r²SCAN run on LuAuSi (P63/mmc) finished: atomic volume = 19.6 Å³/atom [measured: LuAuSi (P-6m2): volume = 18.79 Å³/atom (diffraction)]
MACE-MPA-0 (machine-learned potential) run on TiW2NbC2 (Pm) finished: atomic volume = 12.9 Å³/atom
HSE06 run on V4NiZn (P4/mmm) finished: atomic volume = 12.7 Å³/atom
mBEEF run on Cr2Sn (I4/mmm) finished: atomic volume = 13.9 Å³/atom
HSE06 run on ordered Mg0.6Hg0.4Te (R3m) finished: atomic volume = 34.4 Å³/atom
r²SCAN run on hafnium(IV) nitride (C2/m), -0.75% biaxial strain parallel to (001) finished: atomic volume = 13.0 Å³/atom [measured: unstrained Hf3N4 (I-43d): volume = 10.75 Å³/atom (diffraction)]
LDA run on Sc3As2S (Immm) finished: atomic volume = 18.4 Å³/atom
SevenNet-l3i5+D3(BJ) (machine-learned potential) run on gadolinium oxyfluoride (P4/nmm) finished: atomic volume = 12.2 Å³/atom
PBEsol run on cubic spinel zinc silicate finished: atomic volume = 9.7 Å³/atom [measured: Zn2SiO4 (R-3): volume = 12.42 Å³/atom (diffraction)]
PET-OMat-S (machine-learned potential) run on Sr2Ir2InSi (P4mm) finished: atomic volume = 24.7 Å³/atom
SevenNet-0 (machine-learned potential) run on MgZn2Ge3As6 (C2) finished: atomic volume = 24.2 Å³/atom
PET-OMat-S (machine-learned potential) run on Al3BN2Sb2 (Cm) finished: atomic volume = 16.3 Å³/atom
SevenNet-0 (machine-learned potential) run on CaZrGeO5 (C2/c) finished: atomic volume = 13.9 Å³/atom
r2SCAN-L run on CaGe (Cmcm), +3% biaxial strain parallel to (001) finished: atomic volume = 25.6 Å³/atom
r²SCAN run on ordered AlAs0.25Sb0.75 (P3m1) finished: atomic volume = 27.8 Å³/atom
optB88-vdW run on NbTiN (P31m) finished: atomic volume = 12.9 Å³/atom
r²SCAN run on InAl2P2Sb (Imm2) finished: atomic volume = 24.7 Å³/atom
r²SCAN run on TaMoAs2 (Imm2) finished: atomic volume = 16.8 Å³/atom
HSE06 run on Ba2Sb (Fm-3m) finished: atomic volume = 46.4 Å³/atom
HSE06 run on In6AsP2Sb3 (C2/m) finished: atomic volume = 24.6 Å³/atom
PBEsol run on Zn8SeTe7 (P3m1) finished: atomic volume = 27.2 Å³/atom
rMS-RPBEl run on titanium orthosilicate (I-4) finished: atomic volume = 20.9 Å³/atom
MACE-MPA-0 (machine-learned potential) run on V6AlZn (Pm-3) finished: atomic volume = 13.6 Å³/atom
PBEsol run on La5Au (P4/mmm) finished: atomic volume = 30.9 Å³/atom